Simulation summary

Compound & Symmetry & Case & Theory & Remark & Result & experiment \\
\hline
C$_{6}$HF$_{5}$O & Cc & -1% strain applied along the [100] axis & HSE06+D3(BJ) & - & mean atomic volume 11.8 Å^3/atom & unstrained C6HF5O (Cc): volume = 12.02 Å³/atom (292 K, diffraction) \\
AsAuSe & P2$_{1}$/m & P = 1.5 GPa & mBEEF & doubtful & DOS near E$_{F}$ (about ±0.2 eV) 0.406 states/eV per atom & - \\
As$_{4}$Sn$_{3}$ & P-43m & P = 1 GPa & MS2 & - & conduction-band effective mass 0.27 m0 & - \\
Al$_{4}$Gd$_{2}$PtSi$_{2}$ & I4/mmm & - & r2SCAN & - & magnetization M 1.59 μ_B/atom & - \\
Ge2Se3 & R-3 & - & rev-vdW-DF2 & - & density ρ 5.374 g/cc; mean NN distance 2.649 Å; lattice constant a 6.680 Å; unit-cell parameter c 18.33 Å; mean distance between the selenium site and the 3 closest atoms 2.672 Å & - \\
AsPRb$_{2}$Si & Ima2 & - & PET-OMAD-S (machine-learned potential) & - & mean atomic volume 30.4 Å^3/atom & - \\
Ge$_{5}$H$_{10}$N$_{2}$Te$_{2}$ & C2/c & P = 6 GPa & HSE06 & - & calculated band gap 2.61 eV & - \\
AgAu$_{2}$Ni$_{3}$Sn$_{2}$ & Amm2 & - & PET-OMat-S (machine-learned potential) & - & G$_{VRH}$ 23.04 GPa; Young's modulus (Voigt–Reuss–Hill average) 64.57 GPa; Poisson's ratio ν$_{H}$ in the Hill approximation 0.401; longitudinal wave speed c$_{L}$ in a polycrystal 3.460 km/s; aggregate shear-wave velocity V$_{S}$ 1.406 km/s; θ$_{D}$ from elastic constants 186.9 K & - \\